DFT results

Task: estimate the HSE03 result for SnBeS<sub>2</sub> (space group P-4m2).
Answer: computed bandgap energy 0.0 eV

When unstrained In3Y (Pm-3m) is measured, the band gap is 0 eV (a metal, no gap).
Task: estimate the PBE result for AuCu3-type In<sub>3</sub>Y (-4.5% biaxial strain in the (001) plane, other dimensions held).
Answer: computed bandgap energy 0.0 eV

Q: What does LDA give for calcite CaCO<sub>3</sub>?
A: The computed bandgap energy is 4.9 eV.

Q: What does GW (G₀W₀@PBEsol) give for GaAlSb2 (space group P-4m2) (at 6 GPa)?
A: The computed bandgap energy is 1.1 eV.

Task: estimate the WC result for CSi<sub>3</sub> (space group P3m1).
Answer: computed bandgap energy 0.0 eV

Q: What does vdW-DF-cx give for NbLiO<sub>2</sub> (space group P6<sub>3</sub>/mmc) (at 16 GPa)?
A: The computed bandgap energy is 1.7 eV.

Q: What does optB88-vdW give for Al<sub>3</sub>Ir (space group P6<sub>3</sub>/mmc) (-4.5% biaxial strain in the (0001) plane)?
A: The computed bandgap energy is 0.0 eV.

Q: What does PBE give for AsAlNSb (space group R3m) (on the lattice of InAlNSb)?
A: The computed bandgap energy is 0.0 eV.